Within PET-OMAD-S (machine-learned potential), LaTaO4 in No. 13 is found to have a bulk modulus of 110 GPa. Within PET-OMat-S (machine-learned potential), Sn3Si4C3 in No. 160 is found to have a bulk modulus of 85 GPa. Within PBEsol, BiSb5O8S in P1 is found to have a bulk modulus of 27 GPa. CuAu-ordered CuInS2 was studied in r2SCAN, where its bulk modulus equals 74 GPa. Experiment gives CuInS2 (I-42d) a bulk modulus of 75 GPa. Within PBEsol, Mo4ZnAlC2 in No. 187 is found to have a bulk modulus of 205 GPa. Within LDA, CdSiF6 in No. 225 is found to have a bulk modulus of 95 GPa. CaCo2SiPb in No. 107 was studied in MACE-MPA-0 (machine-learned potential), where its bulk modulus equals 61 GPa. Ni5AuAg2 in No. 42 was studied in EAM (force field), where its bulk modulus equals 126 GPa. Zr4V4SnGe3 in I4mm was studied in PET-MAD-S 1.6 (machine-learned potential), where its bulk modulus equals 132 GPa. ZrPdGeSi in No. 31 was studied in PBEsol, where its bulk modulus equals 134 GPa. Cd2Mg2SeTe3 in No. 25 was studied in PBEsol, where its bulk modulus equals 41 GPa. Li6AsBi in No. 187 was studied in PBEsol, where its bulk modulus equals 30 GPa. Within PBEsol, Ag8TeF6 in No. 148 is found to have a bulk modulus of 57 GPa. Cs2HgS2 in I4/mmm was studied in PET-OMat-S (machine-learned potential), where its bulk modulus equals 12 GPa. Ca2Pd3Au in No. 166 was studied in PET-OMat-S (machine-learned potential), where its bulk modulus equals 90 GPa. Within PET-MAD-S 1.6 (machine-learned potential), MgZr2Sn in P4/mmm is found to have a bulk modulus of 86 GPa. Na2Li2Ca4SbAsP2 in No. 6 was studied in PET-MAD-S 1.6 (machine-learned potential), where its bulk modulus equals 37 GPa. Within PET-OMat-S (machine-learned potential), Ir2Cu2Rh in No. 12 is found to have a bulk modulus of 224 GPa. Within PBEsol, Hf2ZrRh in No. 123 is found to have a bulk modulus of 136 GPa. Within PBEsol, CaMg3AsSe2Cl in No. 71 is found to have a bulk modulus of 51 GPa. Within PET-MAD-S 1.6 (machine-learned potential), Ba2RuRhPb2 in P-4m2 is found to have a bulk modulus of 36 GPa. BaSrCu4O6 in C2/m was studied in MACE-MPA-0 (machine-learned potential), where its bulk modulus equals 82 GPa. Within PET-MAD-S 1.6 (machine-learned potential), MoCuAl4 in No. 166 is found to have a bulk modulus of 103 GPa. Within PBEsol, TiRuNiAl in No. 99 is found to have a bulk modulus of 199 GPa. LaTeF in No. 194 was studied in PET-MAD-S 1.6 (machine-learned potential), where its bulk modulus equals 69 GPa. Within HISS, InYScAl in No. 216 is found to have a bulk modulus of 69 GPa. Within r2SCAN, AlAsO4 in No. 65 is found to have a bulk modulus of 242 GPa. In the lab, AlAsO4 (trigonal, P3121) shows a bulk modulus of 36 GPa. NbRuBi in F-43m was studied in PET-MAD-S 1.6 (machine-learned potential), where its bulk modulus equals 166 GPa. VNb2CN2 in Amm2 was studied in PET-OMat-S (machine-learned potential), where its bulk modulus equals 304 GPa. Within PET-OMat-S (machine-learned potential), Ag2NiCu in No. 123 is found to have a bulk modulus of 121 GPa. Within PET-OMat-S (machine-learned potential), Fe2Co2PtNi in No. 123 is found to have a bulk modulus of 178 GPa. Within HSE06, BaMgAg2In in No. 119 is found to have a bulk modulus of 40 GPa.